Simulation summary

CdPbSeTe in P3m1, (11-20) surface, 6.9 Å film / HSEsol / theoretical direct band gap: 2.402 eV
Zr2Ag(001) surface in I4/mmm, 6.0 Å film / PBEsol / average nearest-neighbor distance: 2.935 Å / film thickness measured between the outermost atomic centers: 3.712 Å / smallest interatomic separation: 2.935 Å
TiIrSi in Pnma, neutral V_{Ir}, 24-atom cell, from the pure elements / PBE (remark: doubtful: it includes the strain energy of another functional's geometry) / defect formation enthalpy ΔHf: 2.75 eV
NaC in I4_1/acd / PBE / volume: 18.0 Å³ per atom; vs expt.: volume = 17.13 Å³/atom (diffraction)
GeSc2Te4, I_{Te} (6-fold site) in a sheet, 1 in 16 / PBEsol / workfunction: 4.58 eV
TiO2(B), (001) surface plane, 6.3 Å film / PBE / EA: 4.32 eV; vs expt.: TiO2 (rutile, P42/mnm): electron affinity = 3.9 eV (approximate)
CSi5 in P-6m2, neutral Si_{C}, 36-atom cell, C-rich / PBEsol / defect formation enthalpy ΔHf: -2.07 eV
Pt8In2As in P4/mmm, Ag substituting for Pt (site 3 of 3), 6.25% Ag / PBEsol / near-Fermi-level density of states (DOS, window half-width ≈ 0.4 eV): 0.363 states/eV per atom
ScGaAl2O6 in R3 / r2SCAN / theoretical band gap Eg: 5.30 eV
MgBiSbO6 in P4_2nm / r2SCAN (remark: doubtful) / isotropic shear modulus μ (Hill approximation): 86.30 GPa / Hill Young's modulus EH: 219.8 GPa / polycrystalline Poisson's ratio ν (Hill average): 0.273 / polycrystalline longitudinal sound velocity: 6.305 km/s / transverse wave speed cT in a polycrystalline solid: 3.521 km/s / Debye temperature ΘD from the average sound velocity: 510.4 K
LaY(11-20) surface in P3m1, 3.7 Å film / r2SCAN (remark: doubtful: this method may have relaxed the cell to another structure than the given one) / workfunction: 2.62 eV
CdHgTe2 in P-4m2 / r2SCAN / volume: 35.4 Å³ per atom
fluorite-type CoSi2, Au_{Co}, 1 in 8 / r2SCAN+rVV10 / substitution energy E_sub: 1.83 eV
Pd3Ni4Ge4Si in Fmm2, In substituting for Pd (site 1 of 2), 1 in 6 / r2SCAN / near-Fermi-level density of states (DOS, window half-width ≈ 0.4 eV): 0.448 states/eV per atom
B20 NiSi(001) surface in P2_13, 4.5 Å film / LDA / near-Fermi-level density of states (DOS, window half-width ≈ 0.2 eV): 0.389 states/eV per atom
GeSiO4(001) surface in P2_1, 21.1 Å film / PBEsol / average nearest-neighbor distance: 1.653 Å / film thickness measured between the outermost atomic centers: 20.75 Å / smallest interatomic separation: 1.619 Å
BN, Si substituting for N in a sheet, 1 in 16 / HSE06@PBE (remark: doubtful) / ionization potential: 6.06 eV
CeAgZnAs2 in P3m1, Al substituting for Zn, 1 in 6 / PBE / substitution energy E_sub: 0.28 eV
TiIrO3 in R3c / LDA (remark: doubtful: it includes the strain energy of another functional's geometry) / enthalpy of formation: -1.99 eV/atom
Fe2As in P4/nmm, (001) surface, 5.8 Å film / LDA / near-Fermi-level density of states (DOS, window half-width ≈ 0.2 eV): 0.774 states/eV per atom / spin polarization ratio near the Fermi energy: -25.59 % / maximum site-projected spin moment: 2.242 μ_B
WSSe in R3m, sheet, 1 layer / optB86b-vdW / theoretical band gap Eg: 1.78 eV; vs expt.: WSSe (R3m): optical gap = 1.84 eV (film, 1 layer, photoluminescence band centre)
PdNiGeSi in Pmn2_1 / MACE-MPA-0 (machine-learned potential) / enthalpy of formation: -0.41 eV/atom
Y2O3 in P6/mmm, neutral Y vacancy, 30-atom cell / PBEsol / mean outward relaxation of the nearest neighbours around the defect: 0.143 Å / largest displacement of a host atom: 0.266 Å
SnSi6C7 in R3m / GFN1-xTB (tight binding) / single-crystal elastic constant C13: 83.74 GPa / single-crystal elastic constant C33: 426.4 GPa / single-crystal elastic constant C44: 99.83 GPa